With optB88-vdW, we obtain for ZnB₄In in Pmmm, No. 47 a density of states within about 0.2 eV of the Fermi energy of 0.211 states/eV per atom.
With DFT (PBE), we obtain for WP₂ in C2/m, No. 12 (+1.2% strain applied along the [001] axis) a density of states within about 0.2 eV of the Fermi energy of 0.280 states/eV per atom, an energy difference ΔE with respect to the unstrained lattice of 1.855 meV atom⁻¹ and a stress along the uniaxial loading direction (positive for tension) of 3.476 GPa.
Calculations on Ge₃C in P6₃mc, No. 186 (biaxially strained by +1.5% in the (0001) plane) with optB88-vdW yield a density of states within about 0.2 eV of the Fermi energy of 0.149 states/eV per atom.
With DFT (r2SCAN), we obtain for an ultrathin sheet of AsNbS₄ a density of states within about 0.2 eV of the Fermi energy of 0.113 states/eV per atom.
With DFT (PBEsol), we obtain for AgCu in P3m1, No. 156 a density of states within about 0.2 eV of the Fermi energy of 0.287 states/eV per atom and a mean carrier speed at the Fermi energy of 11.21 10⁵ m/s.
With DFT (PBE), we obtain for an ultrathin sheet of TaSnSe₄ a density of states within about 0.2 eV of the Fermi energy of 0.441 states/eV per atom.
In the lab, unstrained LaFeNi4 (alloy, P6/mmm) shows an ordered moment of 2.11 μB (for Fe, 20 K, neutron powder diffraction). With DFT (PBE), we obtain for LaFeNi₄ in P6̄m2, No. 187 (biaxially strained by +2.25% in the (0001) plane) a density of states within about 0.2 eV of the Fermi energy of 0.933 states/eV per atom, a spin polarization near the Fermi level of -54.82 % and a maximum spin magnetic moment on a single atom of 2.632 μ_B.
With optB88-vdW, we obtain for AuO₂ in Fmmm, No. 69 a density of states within about 0.2 eV of the Fermi energy of 0.793 states/eV per atom and a mean carrier speed at the Fermi energy of 2.421 10⁵ m/s.
Calculations on HfTi3N4 in P4/mmm (+1.5% biaxial strain in the (100) plane) with DFT (PBEsol) yield a density of states within about 0.2 eV of the Fermi energy of 0.424 states/eV per atom.
When Co (P63/mmc) is measured, the ordered moment is 1.71 μB (powder, for Co). Calculations on hcp Co in P63/mmc with DFT (r2SCAN) yield a density of states within about 0.2 eV of the Fermi energy of 0.775 states/eV per atom, a mean carrier speed at the Fermi energy of 3.615 10⁵ m/s, a spin polarization near the Fermi level of -68.30 % and a maximum spin magnetic moment on a single atom of 1.898 μ_B.
Calculations on PdNi₃SiGe₃ in Pm, No. 6 ([100] axis strained by +3.6%, remaining dimensions unchanged) with DFT-LDA yield a density of states within about 0.2 eV of the Fermi energy of 0.320 states/eV per atom and a stress along the uniaxial loading direction (positive for tension) of 8.178 GPa.
With DFT (PBE), we obtain for LaNiHgSi in Cmmm, No. 65 ((001) biaxial strain, ε_∥ = +2%, ε_⊥ = 0) a density of states within about 0.2 eV of the Fermi energy of 0.705 states/eV per atom, an energy difference ΔE with respect to the unstrained lattice of 10.39 meV atom⁻¹ and an average in-plane stress (σ_xx + σ_yy)/2 (tensile > 0) of 3.756 GPa.
With DFT (PBE), we obtain for Mo5RuAl2 in P-4m2 (-1.6% biaxial strain in the (110) plane) (remark: doubtful) a density of states within about 0.2 eV of the Fermi energy of 0.577 states/eV per atom.
Calculations on L12 TiPt₃ in Pm3̄m, No. 221 with DFT-LDA (remark: doubtful) yield a density of states within about 0.2 eV of the Fermi energy of 0.396 states/eV per atom.
Calculations on TaNbS₃Se in P3m1, No. 156 with DFT (PBEsol) yield a density of states within about 0.2 eV of the Fermi energy of 0.827 states/eV per atom.
With DFT (PBEsol), we obtain for Pb₂FeI₆ in Fm3̄m, No. 225 (remark: doubtful) a density of states within about 0.2 eV of the Fermi energy of 0.268 states/eV per atom.
Calculations on Ni₂In₃ in P3̄m1, No. 164 with DFT (PBE) yield a density of states within about 0.2 eV of the Fermi energy of 0.330 states/eV per atom.
With PBE+D3, we obtain for SiC in Pmma, No. 51 a density of states within about 0.2 eV of the Fermi energy of 0.199 states/eV per atom and a mean carrier speed at the Fermi energy of 8.565 10⁵ m/s.
Calculations on GaNbZr₂H₆ in Amm2, No. 38 (at 1.5 gigapascals) with optB88-vdW yield a density of states within about 0.2 eV of the Fermi energy of 0.375 states/eV per atom.
With DFT (PBE), we obtain for AlNi in P3m1, No. 156 a density of states within about 0.2 eV of the Fermi energy of 0.594 states/eV per atom, a Drude plasma energy ħω_p averaged over directions of 4.128 eV, a ħω_p,ab of 4.134 eV, an ω_p ∥ c of 4.117 eV, a direction-averaged ρλ of 12.49 10⁻¹⁶ Ω m² and an in-plane ρλ product of 11.51 10⁻¹⁶ Ω m².
Calculations on YHfCoNi in Pmc2₁, No. 26 ([100] axis strained by +2.4%, remaining dimensions unchanged) with SCAN yield a density of states within about 0.2 eV of the Fermi energy of 0.731 states/eV per atom.
Calculations on LaZn₂ in Imma, No. 74 (biaxially strained by -0.8% in the (001) plane) with AM05 yield a density of states within about 0.2 eV of the Fermi energy of 0.850 states/eV per atom.
Calculations on La₂Sn in P6₃/mmc, No. 194 (in the La₂Pb lattice) with DFT (PBE) yield a density of states within about 0.2 eV of the Fermi energy of 1.796 states/eV per atom.
Calculations on NiCu in P6̄m2, No. 187 with DFT (PBEsol) (remark: doubtful) yield a density of states within about 0.2 eV of the Fermi energy of 1.262 states/eV per atom.
Calculations on HfZr in Cmmm, No. 65 (at 3 gigapascals) with RPBE yield a density of states within about 0.2 eV of the Fermi energy of 1.620 states/eV per atom and a mean carrier speed at the Fermi energy of 3.558 10⁵ m/s.
Calculations on hcp Au in P6₃/mmc, No. 194 (biaxially strained by -0.5% in the (112̄0) plane) with DFT-LDA (remark: doubtful) yield a density of states within about 0.2 eV of the Fermi energy of 0.320 states/eV per atom.
Calculations on AlBCS in P3m1, No. 156 with r²SCAN+rVV10 yield a density of states within about 0.2 eV of the Fermi energy of 0.268 states/eV per atom and a mean carrier speed at the Fermi energy of 6.894 10⁵ m/s.
Calculations on white tin (Sn) ((001) biaxial strain, ε_∥ = +2%, ε_⊥ = 0) with PW91 yield a density of states within about 0.2 eV of the Fermi energy of 0.539 states/eV per atom, a mean carrier speed at the Fermi energy of 12.00 10⁵ m/s, an energy difference ΔE with respect to the unstrained lattice of 8.313 meV atom⁻¹ and an average in-plane stress (σ_xx + σ_yy)/2 (tensile > 0) of 2.082 GPa.
Calculations on Sc2PCl3 in P4/mmm with PW91 yield a density of states within about 0.2 eV of the Fermi energy of 0.360 states/eV per atom, a VRH shear modulus G of 35.44 GPa, an isotropic Young's modulus in the Voigt–Reuss–Hill (VRH) scheme of 89.16 GPa, a C11 of 135.2 GPa, a C12 of 25.82 GPa and a C13 of 10.71 GPa.
With DFT (PBEsol), we obtain for Li₂Sb₂O₃Te₃ in R3, No. 146 a density of states within about 0.2 eV of the Fermi energy of 0.100 states/eV per atom.
Calculations on RuRh₂CoAl₄ in P4mm, No. 99 (biaxially strained by -1.5% in the (001) plane) with DFT (r2SCAN) yield a density of states within about 0.2 eV of the Fermi energy of 0.257 states/eV per atom, an energy difference ΔE with respect to the unstrained lattice of 7.472 meV atom⁻¹ and an average in-plane stress (σ_xx + σ_yy)/2 (tensile > 0) of -6.391 GPa.
Calculations on Tl2SbBi in P4/mmm (+2% uniaxial strain along [001]) with optB88-vdW yield a density of states within about 0.2 eV of the Fermi energy of 0.523 states/eV per atom and a mean carrier speed at the Fermi energy of 6.415 10⁵ m/s.